First-principles data

Formula	Symmetry	expt.	Functional	Volume [Å³ per atom]
Cs$_{2}$Ru$_{8}$Ir$_{4}$Al$_{7}$Ge$_{3}$Si$_{2}$	I4/mmm, No. 139	-	r2SCAN+rVV10	16.2
Rh$_{5}$Cd$_{2}$SiB$_{2}$	P4/mbm, No. 127	-	LDA	12.4
MnScHf3N5	R3m	-	r²SCAN	11.5
Be$_{4}$ThN$_{4}$ (beryllium thorium nitride)	I422, No. 97	-	r²SCAN	11.1
CrTi$_{2}$VN$_{4}$ (chromium titanium vanadium nitride)	I$\bar{4}$m2, No. 119	-	r²SCAN	9.2
Ga$_{12}$BiAs$_{11}$ (gallium bismuth arsenide)	P3m1, No. 156	-	r²SCAN	23.4
Cs$_{2}$AgSeCl	Cmc2$_{1}$, No. 36	-	optB86b-vdW	34.0
BaCaSiO4	Pnma	BaCaSiO4 (P63mc): volume 13.17 Å³/atom (diffraction)	r²SCAN	14.7
Pa2N3Te	P4/nmm	-	r²SCAN	19.2
NaCuZnTe$_{2}$ (sodium copper zinc telluride)	P3m1, No. 156	-	r²SCAN	25.7
ordered W$_{0.5}$Mo$_{0.5}$O$_{3}$	Pmn2$_{1}$, No. 31	-	r2SCAN+U	13.4
TeSe$_{2}$O$_{6}$	P2$_{1}$/c, No. 14	-	HSE	16.9
Ti$_{2}$Co$_{9}$Al intermetallic	P4/mmm, No. 123	-	r²SCAN	11.5
Ba$_{2}$CoSbO$_{6}$	P$\bar{6}$m2, No. 187	-	r2SCAN+U	13.7
Si15BC16	P3m1	-	r2SCANh	10.1
Ni3ZnB2	C2/m	volume 9.49 Å³/atom (293 K, diffraction)	r²SCAN	9.2
ordered Ge$_{0.5}$Si$_{0.5}$S$_{2}$	I$\bar{4}$, No. 82	-	r2SCANh	23.2
TiIrP (titanium iridium phosphide)	F$\bar{4}$3m, No. 216	-	r²SCAN	16.0
Ba$_{4}$Ga$_{2}$TiTeO$_{12}$	C2/m, No. 12	-	r²SCAN	13.0
Cs6InAs3	P21/m	volume 39.83 Å³/atom (diffraction)	r2SCAN+rVV10	39.0
Li$_{4}$GaAl$_{3}$Te$_{4}$Se$_{4}$	P1, No. 1	-	HSE06+D3	24.8
Cs$_{2}$Mg$_{24}$Te$_{25}$ (cesium magnesium telluride)	I$\bar{4}$m2, No. 119	-	r2SCAN+rVV10	34.0
CoNi2Pt7	P2/m	-	r²SCAN	14.2
BiCo$_{2}$SbS$_{2}$	P2$_{1}$, No. 4	-	r2SCAN+rVV10	16.9